DFT results

Within optB88-vdW, tetragonal GeO2 is found to have a C33 of 507 GPa, a C44 of 136 GPa and a C66 of 236 GPa. Experimentally, it has a C33 of 599.4 GPa (single crystal, ultrasonics), a C44 of 161.5 GPa (single crystal, ultrasonics) and a C66 of 258.4 GPa (rutile structure, 298 K).
PrAlO3 in R-3c was studied in r2SCAN, where its C33 equals 430 GPa, its C44 equals 129 GPa and its C66 equals 117 GPa.
Zn2Ca in Imma, orthorhombic was studied in revTPSS, where its C33 equals 74.2 GPa, its C44 equals 25.1 GPa and its C66 equals 18.8 GPa.
zinc-blende ZnSe in F-43m, cubic was studied in revTPSS, where its C33 equals 82.8 GPa, its C44 equals 37.1 GPa and its C66 equals 37.1 GPa. Measurements on it find a C44 of 39.4 GPa (zincblende, Brillouin scattering).
α-WB in I41/amd, tetragonal was studied in PBE0, where its C33 equals 662 GPa, its C44 equals 257 GPa and its C66 equals 287 GPa.
BaCrO4 in Pnma was studied in vdW-DF-cx, where its C33 equals 104 GPa, its C44 equals 1.2 GPa and its C66 equals 17.9 GPa.
Within PBE+D3, chalcopyrite-type SnZnP2 is found to have a C33 of 108 GPa, a C44 of 53.1 GPa and a C66 of 53.0 GPa.
rock-salt PbSe was studied in HSEsol, where its C33 equals 143 GPa, its C44 equals 19.3 GPa and its C66 equals 19.3 GPa. Experiment gives it a C44 of 15.53 GPa (cubic, single crystal, 298 K).
Within revPBE+D3, rock-salt AgBr is found to have a C33 of 78.4 GPa, a C44 of 5.5 GPa and a C66 of 5.5 GPa. Measurements on AgBr (Fm-3m) find a C44 of 7.2 GPa (bromyrite, single crystal, 299 K).
Within rVV10, CuCrO2 in R-3m is found to have a C33 of 444 GPa, a C44 of 32.4 GPa and a C66 of 61.5 GPa. When it is measured, the C33 is 470 GPa (experimental value quoted from Aktas et al.).
Within BLYP, cubic BAs is found to have a C33 of 250 GPa, a C44 of 136 GPa and a C66 of 136 GPa. In experiments on it, the C44 is 149 GPa (zinc blende, single crystal, 300 K, picosecond ultrasonics with literature bulk modulus).
rock-salt SnTe in Fm-3m was studied in revPBE+D3, where its C33 equals 147 GPa, its C44 equals 15.4 GPa and its C66 equals 15.4 GPa. As measured, it has a C44 of 9.7 GPa (rock salt, 293 K).
skutterudite CoAs3 was studied in BLYP, where its C33 equals 204 GPa, its C44 equals 68.7 GPa and its C66 equals 68.7 GPa.
Within r²SCANh, B2 RuAl in Pm-3m is found to have a C33 of 360 GPa, a C44 of 136 GPa and a C66 of 136 GPa.
hcp Tc in P63/mmc, hexagonal was studied in r²SCAN+rVV10, where its C33 equals 589 GPa, its C44 equals 119 GPa and its C66 equals 129 GPa.
Within optB86b-vdW, defect stannite In2HgTe4 is found to have a C33 of 37.6 GPa, a C44 of 17.8 GPa and a C66 of 23.6 GPa. Experiment gives In2HgTe4 (I-42m) a C33 of 44.7 GPa (defect stannite, single crystal, ultrasonic pulse superposition), a C44 of 21.4 GPa (defect stannite, single crystal, 77 K, ultrasonic) and a C66 of 24.1 GPa (defect stannite, single crystal, 77 K or room temperature, ultrasonic pulse superposition).
Fe5Tb3O12 in Ia-3d, cubic was studied in r²SCAN+D4, where its C33 equals 279 GPa, its C44 equals 75.4 GPa and its C66 equals 75.4 GPa.
Within RPBE, O3-CoLiO2 is found to have a C33 of 208 GPa, a C44 of 46.3 GPa and a C66 of 117 GPa.
grossular (Al2Ca3Si3O12) was studied in LDA, where its C33 equals 333 GPa, its C44 equals 103 GPa and its C66 equals 103 GPa. Experiment gives it a C44 of 102.9 GPa (grossular garnet, single crystal, 300 K).
InZr2C MAX phase in P63/mmc, hexagonal was studied in revPBE+D3, where its C33 equals 245 GPa, its C44 equals 84.9 GPa and its C66 equals 101 GPa.
trigonal Bi2Mg3 was studied in SCAN, where its C33 equals 73.8 GPa, its C44 equals 14.9 GPa and its C66 equals 16.3 GPa.
cubic BaF2 in Fm-3m was studied in vdW-DF3-opt2, where its C33 equals 92.8 GPa, its C44 equals 25.1 GPa and its C66 equals 25.1 GPa. In experiments on it, the C44 is 25.68 GPa (single crystal, 298 K).
crednerite MnCuO2 was studied in r²SCAN+D3, where its C33 equals 411 GPa, its C44 equals 28.9 GPa and its C66 equals 44.4 GPa.
pseudobrookite-type Ti2MgO5 was studied in r²SCAN+D4, where its C33 equals 273 GPa, its C44 equals 83.9 GPa and its C66 equals 55.3 GPa.